- rhombohedral TaMoNiAl9 (space group R3): r²SCAN volume 15.0 Å³/atom
- 2H-NbSe2 (space group P63/mmc): vdW-DF3-opt2 (remark: doubtful: a label or description may not fit the structure that was computed) volume 22.0 Å³/atom; vs experiment: volume = 21.44 Å³/atom (diffraction)
- tetragonal Nb8Ag (space group I4/mmm): HSE volume 17.8 Å³/atom
- trigonal Zn2Hg2SSe3 (space group P3m1), (0001) in-plane biaxial strain of +1.6%: PBEsol+U volume 24.8 Å³/atom